Calculated properties

## B20 nickel monosilicide (space group #198), neutral nickel vacancy, 32-atom supercell, Si-rich conditions
PET-MAD-S 1.6 (machine-learned potential) results
formation energy E_f: 0.25 eV

## tetragonal MoSiAs (space group #129), antimony substituting for silicon, 1/8 substitution
r2SCAN results
lattice parameter a: 3.530 Å
cell length c: 7.653 Å
avg. dopant–NN distance (8 neighbors): 2.669 Å
ΔV_atom/V_atom: 3.240 %

## orthorhombic MgCdZnO3 (space group #44)
PBEsol results
formation energy: -1.69 eV per atom

## IrPd (space group R-3m), (11-20) surface, 8.2 Å film
PET-OMat-S (machine-learned potential) results
specific surface energy: 2.06 J/m^2

## trigonal GeSi5 (space group #156), (11-20) surface, 3.9 Å thick hydrogen-passivated film
optB88-vdW results
E_vac − E_CBM: 3.07 eV

## RuCoSi2 (space group P4/mmm), (110) surface, 6.2 Å film
WC results
theoretical energy gap: 0.00 eV

## 2H-barium cobaltite
LAK results
mean density of states in a window of roughly ±0.4 eV centred on E_F: 0.366 states/eV per atom
spin polarization around the Fermi energy: -95.66 %
largest local magnetic moment (spin contribution): 0.808 μ_B
measured: ordered moment 0.53 μB (for Co, by neutron diffraction, on a powder)

## monoclinic Sb4SeTe5 (space group #8), (010) surface, 8.5-Å-thick slab
PBEsol results
ionisation energy: 4.87 eV

## hexagonal copper(II) oxide (CuO) (space group #186)
PBEsol results
V/N: 11.0 Å3/atom
measured: CuO (C2/c): volume 10.13 Å³/atom (diffraction)

## rhombohedral aluminium fluoride, cobalt substituting for aluminum, 1/8 substitution
LDA results
remark: doubtful: it includes the strain energy of another functional's geometry
energy of substitution: 7.89 eV

## tetragonal BST50 (BaSrTi2O6) (space group #123)
PBEsol results
theoretical energy gap: 1.76 eV
measured: Ba0.5Sr0.5TiO3 (alloy, Pm-3m): optical gap 3.2 eV (film, spin-coated at 8000 rpm on Si, annealed at 850 C, Tauc plot from reflectance)

## monoclinic lithium carbonate, (001) surface, 8.7-Å-thick slab
PBE0@PBE results
ionisation energy: 7.89 eV